InAg4Au (#156) | PET-OMAD-S (machine-learned potential) (remark: without LO-TO splitting) | highest phonon wavenumber at q = 0 (without LO–TO splitting) 168 cm-1
Ag2B2SeTe3 (C2) | AM05 (remark: doubtful: it includes the strain energy of another functional's geometry) | enthalpy of formation 0.1 eV atom⁻¹
Al3In3Sb2As4 (#156), at 2 GPa | PET-OMAD-S+D3(BJ) (machine-learned potential) | lowest optical phonon frequency at Γ (imaginary shown as negative) 25.96 cm-1
SrCs2F4 (#139), (001) plane strained biaxially by -1% | BLYP | calculated Eg 5.7 eV
CrN2 (#187) | r2SCAN | average volume per atom 8 Å³ per atom
AgAuIn2 (P4/mmm), at 10 GPa | r2SCAN | average volume per atom 19 Å³ per atom
wurtzite AlAs (P63mc), -3.6% uniaxial strain along [0001] | PBEsol | average volume per atom 22 Å³ per atom; vs measured: unstrained AlAs (F-43m): volume = 22.67 Å³/atom (diffraction)
YNaSeTe (#160) | PBEsol | calculated direct gap Eg,dir 2.111 eV
FeFrF6 (#148) | LDA | largest atomic spin magnetic moment 2.223 μ_B
zinc blende GaN | r2SCAN | average volume per atom 11 Å³ per atom; vs measured: GaN (P63mc): volume = 11.52 Å³/atom (diffraction)
Ca2Li2BrCl5 (#1) | r2SCAN+rVV10 | enthalpy of formation -2.5 eV atom⁻¹
La2Ti2O7 (C2/m) | PET-OMAD-S (machine-learned potential) (remark: doubtful: it relaxed to a cell whose proportions differ from the given one's by over 8%) | lowest optical phonon frequency at Γ (imaginary shown as negative) 84.45 cm-1